DFT (PBEsol) gives Si₄GeC₃ in P4̄3m (-1.6% isotropic strain within the (001) plane) (remark: without LO-TO splitting) a highest-frequency Γ mode without LO–TO splitting of 672 1/cm.
DFT (PBEsol) gives BiCaNa in F4̄3m (remark: without LO-TO splitting) a highest-frequency Γ mode without LO–TO splitting of 164 1/cm.
hybrid DFT (HSE06) predicts that HgSe (mercury selenide) in P3₂21 (under uniaxial strain of -2.25% in the [11̄00] direction, other dimensions fixed) (remark: without LO-TO splitting) has a highest-frequency Γ mode without LO–TO splitting of 237 1/cm. In experiments on unstrained HgSe (F-43m), the highest zone-centre phonon is 133 cm⁻¹ (90 K, Raman scattering).
PET-OMAD-S (machine-learned potential) predicts that Al₃In₄P₆Sb in Cm (shear strain of +4.5% between the [001] and [010] directions) (remark: without LO-TO splitting) has a highest-frequency Γ mode without LO–TO splitting of 422 1/cm.
DFT (PBEsol) predicts that Ag₂Au₄YLa₅ in I4mm (remark: without LO-TO splitting) has a highest-frequency Γ mode without LO–TO splitting of 132 1/cm.
DFT (PBEsol) predicts that Si₂CGe in Fmm2 (uniaxial strain ε = -0.8% along [001]) (remark: without LO-TO splitting) has a highest-frequency Γ mode without LO–TO splitting of 686 1/cm.
DFT (r2SCAN) gives Cd₂MgSe₂Te in Imm2 (remark: without LO-TO splitting) a highest-frequency Γ mode without LO–TO splitting of 278 1/cm.
DFT (PBEsol) gives AlZnBO₄ in I4̄ (pressure: 8 GPa) (remark: without LO-TO splitting) a highest-frequency Γ mode without LO–TO splitting of 978 1/cm.
DFT (PBEsol) gives AuAgY₂Te in P6̄m2 (pressure: 3 GPa) (remark: without LO-TO splitting) a highest-frequency Γ mode without LO–TO splitting of 209 1/cm.
PET-OMat-S+D3(BJ) (machine-learned potential) gives GaAl₃In₂As₄P₂ in Cm (pressure: 4 GPa) (remark: without LO-TO splitting) a highest-frequency Γ mode without LO–TO splitting of 420 1/cm.
PET-OMat-S (machine-learned potential) gives PdV in P4/nmm (remark: without LO-TO splitting) a highest-frequency Γ mode without LO–TO splitting of 258 1/cm.
DFT (r2SCAN) predicts that Ca₂SiGeO₆ in Fm3̄m (remark: without LO-TO splitting) has a highest-frequency Γ mode without LO–TO splitting of 919 1/cm.
rVV10 gives CO₂ (carbon dioxide) in C2/c (remark: without LO-TO splitting) a highest-frequency Γ mode without LO–TO splitting of 2315 1/cm. As measured, CO2 (alpha-CO2 (cubic), Pa-3) has a highest zone-centre phonon of 2344 cm⁻¹ (film, 65 K, infrared transmission spectroscopy).
hybrid DFT (HSE06) gives Ga₃InSe₄Te₂ in Cm (remark: without LO-TO splitting) a highest-frequency Γ mode without LO–TO splitting of 282 1/cm.
r²SCAN+D3(BJ) predicts that SnSTe in P6₃mc (uniaxial strain ε = -1% along [11̄00]) (remark: without LO-TO splitting) has a highest-frequency Γ mode without LO–TO splitting of 289 1/cm.
DFT (r2SCAN) gives Sc3Cu2Zn in P4/mmm (remark: without LO-TO splitting) a highest-frequency Γ mode without LO–TO splitting of 239 1/cm.